{"compound": "Sr3AlO4F", "space_group": "I4/mcm", "method": "r2SCAN's bands fitted to HSE06's (with spin-orbit coupling)", "HSE06+SOC band gap of the bands used [eV]": 5.92}
{"compound": "ordered Fe3Ga0.5Al0.5", "space_group": "Cmmm", "method": "r2SCAN", "calculated E_g [eV]": 0.00}
{"compound": "CaZn4Te5", "space_group": "I-4m2", "method": "r2SCAN+rVV10", "formation energy from the elements [eV per atom]": -0.71}
{"compound": "ordered BaHf0.5Ti0.5O3", "space_group": "P4/mmm", "method": "HSE06", "birefringence at 193 nm from the HSE06 band structure": 0.264, "n(193 nm, HSE06)": 2.03}
{"compound": "TaWMo", "space_group": "Fmm2", "method": "r2SCAN", "shear modulus G [GPa]": 106, "elastic modulus [GPa]": 280}
{"compound": "Cu3PSe4 (copper selenophosphate)", "space_group": "Pmn21", "lab value": "band gap = 1.35 eV (optical band gap)", "method": "HSE06", "calculated minimum direct energy gap [eV]": 1.09}
{"compound": "Li2CdGeS4", "space_group": "Pmn21", "method": "r2SCANh", "remark": "without LO-TO splitting", "maximum zone-center phonon frequency (no LO-TO splitting) [cm^-1]": 420}
{"compound": "FeSi4P4(100) surface", "space_group": "P1", "system": "NM calculation", "method": "r2SCAN", "surface energy σ [J m-2]": 1.43}
{"compound": "Ta6C3N(11-26) surface", "space_group": "R3", "method": "r2SCAN+rVV10", "surface energy σ [J m-2]": 3.24}
{"compound": "BaAg2Sn2", "space_group": "I4/mmm", "method": "Meep, on r2SCAN", "WGP ER (λ = 248 nm) [dB]": 22.2, "TM transmittance of the wire-grid polarizer at 248 nm [%]": 45}
{"compound": "ordered Hf0.75Zr2.25O", "space_group": "R32", "method": "r2SCAN", "formation energy from the elements [eV per atom]": -1.51}
{"compound": "AlGeP", "space_group": "P3m1", "method": "r2SCAN", "D_calc [g cm⁻³]": 3.38, "energy relative to competing phases [meV per atom]": 63, "cohesion energy [eV per atom]": 4.06}
{"compound": "Ti6C2O", "space_group": "P42/mnm", "method": "r2SCAN", "shear modulus G [GPa]": 121, "elastic modulus [GPa]": 301}
{"compound": "SrCuGe", "space_group": "P-6m2", "method": "r2SCAN", "D_calc [g cm⁻³]": 5.31, "energy relative to competing phases [meV per atom]": 21, "cohesion energy [eV per atom]": 3.65, "electronic DOS g(E_F) [per eV per atom]": 0.59}
{"compound": "Nd2IrAg", "space_group": "P21/m", "method": "PBEsol", "compression modulus [GPa]": 84}
{"compound": "Sc2GeSe", "space_group": "I41/amd", "method": "r2SCAN+rVV10", "V/N [Å3/atom]": 20.6}
{"compound": "Li2MgH4", "space_group": "Cmmm", "method": "r2SCAN+rVV10", "formation energy from the elements [eV per atom]": -0.35}
{"compound": "Zn3Ta2O8", "space_group": "C2/c", "method": "HSE06", "total (electronic + ionic) dielectric constant": 13.3}
{"compound": "low-temperature Mn4Al11", "lab value": "volume = 14.45 Å³/atom (diffraction)", "method": "r2SCAN", "V/N [Å3/atom]": 14.2}
{"compound": "SmIrSb", "space_group": "Pnma", "method": "r2SCAN", "D_calc [g cm⁻³]": 11.70, "energy relative to competing phases [meV per atom]": -7, "electronic DOS g(E_F) [per eV per atom]": 0.46}
{"compound": "BaGe2P2", "space_group": "P42mc", "method": "HSE06", "calculated E_g [eV]": 1.24}
{"compound": "Rb2HgSnTe4", "space_group": "I-42m", "method": "r2SCAN+rVV10", "D_calc [g cm⁻³]": 5.80, "energy relative to competing phases [meV per atom]": -28, "cohesion energy [eV per atom]": 2.69}
{"compound": "Sc11Rh4In9", "space_group": "Cmmm", "method": "r2SCAN+rVV10", "remark": "the magnetic order is undecided", "net spin moment [Bohr magnetons per atom]": 0.04}
{"compound": "Tb4Se5", "space_group": "I4/m", "method": "r2SCAN+rVV10", "V/N [Å3/atom]": 26.0}